Simulation summary

Crystal	Space group	Case	Functional	Calculated band gap [eV]	experiment
ordered PtNiGa1.5Al1.5	Pm	+3% equibiaxial strain in (001)	PBE	0.0	-
CdY2Se4	P3m1	external pressure of 1.5 GPa	B3LYP	1.4	-
AlAsO4	I-4	-	HSE06@PBE	6.4	-
ordered Ba0.5Sr0.5TiO3	Pmm2	under uniaxial strain of +2.4% in the [001] direction, other dimensions fixed	LDA	2.0	Ba0.5Sr0.5TiO3 (alloy, Pm-3m): band gap = 3.46 eV (film, optical absorption edge)
PbCdS2	I4/mcm	on the lattice of PbHgS2	r²SCAN+rVV10	0.5	-
BaTe2	I4/mcm	(001)-plane biaxial strain: +2%, cell clamped out of plane	PBE0	1.7	-
WZrK2O6	P4/mmm	(100)-plane biaxial strain: -2.4%, cell clamped out of plane	PBE	0.0	-
Si4Ge3C	P-43m	uniaxial strain ε = -1.5% along [111]	MS2	0.0	-